First-principles data

## orthorhombic BaSnO3 (Imma)
GW (G0W0@r²SCAN) results
calculated band-gap energy: 2.8 eV
experiment: BaSnO3 (perovskite, Pm-3m): band gap 3.0 eV (approximate)

## monoclinic Ca2MgTeO6 (C2/m)
hybrid DFT (HSE06) results
calculated band-gap energy: 5.1 eV

## orthorhombic KCuO (Cmcm)
HSE03 results
calculated band-gap energy: 2.3 eV

## monoclinic Li2SnGeSe3S (Cm)
PBE0 results
calculated band-gap energy: 2.9 eV

## tetragonal NaLiGa2Se4 (I-4)
SCAN results
calculated band-gap energy: 2.5 eV

## Pb6S3SeTe2 (C2/m), +1.8% shear strain between [010] and [100]
hybrid DFT (HSE06) results
calculated band-gap energy: 0.9 eV

## monoclinic In2Ga2AsSbP2 (Pm)
hybrid DFT (HSE06) results
calculated band-gap energy: 0.7 eV

## trigonal Mg5CdO6 (P-3m1)
hybrid DFT (HSE06) results
calculated band-gap energy: 4.1 eV

## trigonal Ti6Al2O (P-3m1), fixed Ti6In2O cell
r²SCAN+D3(BJ) results
calculated band-gap energy: 0.0 eV

## tetragonal Cu2HgSnTe4 (I-42m)
mTASK results
remark: doubtful: so small a gap may close between the k-points
calculated band-gap energy: 0.1 eV

## rhombohedral BeMg3Se4 (R3m)
CAM-B3LYP+SOC results
calculated band-gap energy: 6.2 eV

## rhombohedral Zr2VCr (R-3m)
DFT (r2SCAN) results
calculated band-gap energy: 0.0 eV

## delafossite AgAlO2 (R-3m)
TASK results
calculated band-gap energy: 2.3 eV
experiment: band gap 3.2 eV (3-layer polytype, powder, diffuse reflectance)

## rhombohedral BiInO3 (R3c)
DFT (LDA) results
calculated band-gap energy: 3.1 eV

## delafossite PdCoO2 (R-3m), +1.5% uniaxial deformation along [0001], cell otherwise fixed
LDA (VWN) results
calculated band-gap energy: 0.0 eV
experiment: unstrained PdCoO2 (delafossite, R-3m): band gap 0 eV (metallic, no gap)

## tetragonal WNi3 (I4/mmm), pressurized to 5 GPa
DFT (r2SCAN) results
calculated band-gap energy: 0.0 eV

## hexagonal LiVTe2 (P63/mmc), fixed LiNbTe2 cell
LDA (VWN) results
calculated band-gap energy: 0.2 eV

## tetragonal InAl2NAs2 (I-4m2), ε_biax = +2% in the (001) plane
TPSSh results
calculated band-gap energy: 0.5 eV

## tetragonal AlGaTe2 (P4/mmm)
hybrid DFT (HSE06) results
calculated band-gap energy: 0.0 eV

## monoclinic WTi2C3 (Cm)
HSE12 results
calculated band-gap energy: 0.0 eV

## Pt2CuAl6 (P-3m1)
hybrid DFT (HSE06) results
calculated band-gap energy: 0.0 eV

## tetragonal CoNiZn2 (P4/mmm)
vdW-DF-cx results
calculated band-gap energy: 0.0 eV

## triclinic AgSnBr3 (P1), fixed AgSnCl3 cell
vdW-DF-cx results
calculated band-gap energy: 1.9 eV

## Li2BaSnO4 (I-42m)
DD-r²SCANH results
calculated band-gap energy: 5.8 eV

## BiGaO2S (P4mm)
DD-r²SCANH results
calculated band-gap energy: 2.8 eV

## cubic perovskite SrFeO3, uniaxially strained by +3% along [001]
HISS results
calculated band-gap energy: 0.0 eV
experiment: SrFeO3 (Pm-3m): band gap 0.0 eV (film, ellipsometry)

## Ag2Al5 (C2/m), on the lattice of Co2Al5
hybrid DFT (HSE06) results
calculated band-gap energy: 0.0 eV

## tialite (Al2TiO5)
PBEsol+U results
calculated band-gap energy: 3.4 eV

## orthorhombic MoNiGe (Imma)
optB86b-vdW results
calculated band-gap energy: 0.0 eV

## rhombohedral InB4N3As2 (R3m)
hybrid DFT (HSE06) results
calculated band-gap energy: 0.0 eV

## orthorhombic Hf2TiN3 (Immm)
hybrid DFT (HSE06) results
calculated band-gap energy: 0.0 eV

## tetragonal AgGaSiSe4 (I-4)
HISS results
calculated band-gap energy: 3.2 eV
experiment: AgGaSiSe4 (orthorhombic): band gap 2.42 eV (100 K)